Simulation summary

Compound & Space group & System & Functional & Remark & Calculated smallest direct gap [eV] & experiment \\
\hline
trigonal CaMg$_2$PBi & P3m1 & - & r2SCAN & - & 1.156 & - \\
SnSe2 & Ibam & +1.5% uniaxial strain along [100] & PBEsol+D3 & - & 1.446 & unstrained SnSe2 (CdI2 type (C6), P-3m1): smallest direct gap 1.62 eV (direct transition, optical absorption) \\
CSiO4 & I41md & - & r2SCAN & - & 5.864 & - \\
rhombohedral PbSnCSe & R3m & P = 2 GPa & HSE06 & - & 1.348 & - \\
HfZrO4 & Cmmm & - & PBEsol & - & 3.616 & - \\
monoclinic Al$_2$TaNbO$_8$ & Cm & (010) plane strained biaxially by +2.4% & SCAN & - & 4.274 & - \\
Pb2GaNbO6 & P4/mmm & - & HSE06@PBE & - & 2.852 & - \\
tetragonal Ba$_4$Sb$_2$O & I4/mmm & lattice parameters set to Sr$_4$Sb$_2$O values & PBEsol & - & 0.215 & - \\
trigonal SrCd$_2$As$_2$ & P-3m1 & - & HSE06 & - & 1.006 & - \\
orthorhombic CaBaHf$_2$O$_6$ & Amm2 & - & HSE06@PBE & - & 5.707 & - \\
lithium formate monohydrate (LiCH$_3$O$_3$) & - & (001) plane strained biaxially by -0.5% & optB88-vdW & - & 5.256 & - \\
Cs2LiVS4 & Fddd & -1.2% uniaxial strain along [010] & PBEsol & - & 1.556 & - \\
tetragonal lead(II) zirconate & P4mm & - & HSE06@PBE & - & 3.741 & - \\
Pb4SeTe3 & R-3m & -1.5% uniaxial strain along [11-20] & rev-vdW-DF2 & - & 0.747 & - \\
trigonal Ge$_3$Si & P3m1 & +3.6% [1-100]/[0001] shear strain & PBE0 & doubtful: the step to a band edge, which was taken from another method's bands, may not hold here & 1.280 & - \\
orthorhombic ScPb$_2$NbO$_6$ & Pmm2 & uniaxial [010] strain of +1.5% & PBEsol & - & 2.370 & unstrained ScPb2NbO6 (alloy, Pm-3m): band gap 3.2 eV (optical absorption edge) \\
MgO & R-3m & +1.5% biaxial strain in the (0001) plane, other dimensions held & rSCAN & - & 4.549 & unstrained MgO (cubic, Fm-3m): band gap 7.5 eV \\
Al2SeS & P-3m1 & - & HSE06+D3(BJ)-ATM & - & 3.122 & - \\
cubic strontium hafnium oxide & Pm-3m & - & HSE06@PBE & - & 5.876 & SrHfO3 (Pnma): band gap 6.1 eV (film, spectroscopic ellipsometry) \\
CuPt-ordered InGaAs2 & R3m & +2.4% biaxial strain in the (0001) plane & PBE & doubtful: the gap is so narrow that the bands may be crossed or inverted & 0.067 & unstrained Ga0.5In0.5As (alloy, F-43m): band gap 0.75 eV \\
MgZn2O3 & P63mc & - & HSE06@PBE & - & 3.184 & MgZn2O3 (alloy, P63mc): band gap 3.99 eV (film, optical transmission) \\
orthorhombic HfSn$_3$O$_8$ & Cmmm & - & GW (G₀W₀@PBE) & - & 2.978 & - \\
orthorhombic LiCdPO$_4$ & Pnma & - & PBE0@PBE & - & 5.928 & - \\
trigonal ScCu$_2$GaO$_4$ & P-3m1 & - & GW (G₀W₀@PBE) & - & 2.572 & - \\
ordered In$_{0.5}$Ga$_{0.5}$AlSe$_3$ & Pm & - & PBE0@PBE & - & 2.483 & - \\
trigonal MgZnO$_2$ & P3m1 & - & TPSS & - & 1.932 & MgZnO2 (alloy, P63mc): band gap 4.5 eV (film) \\
3R-gallium monoselenide & - & (0001) plane strained biaxially by +2% & r2SCAN+D3(BJ) & - & 0.925 & unstrained GaSe (R3m): band gap 2.0 eV \\
rocksalt rubidium bromide & - & - & WC & - & 4.285 & band gap 7.4 eV (rocksalt) \\
trigonal GeSi$_2$ & P-3m1 & (0001) plane strained biaxially by +1% & r2SCAN & - & 1.315 & - \\
orthorhombic FeSeS & Pmn2$_1$ & - & HSE06 & - & 2.183 & - \\
trigonal lanthanum aluminium oxide & P3m1 & - & HSE03 & - & 3.960 & LaAlO3 (perovskite, R-3c): band gap 5.6 eV \\
anti-CdCl2-type Cs2O & R-3m & at 4 GPa & HSE06@PBE & - & 3.951 & Cs2O (R-3m) at ambient pressure: smallest direct gap 2.2 eV (powder, 4.2 K, optical absorption) \\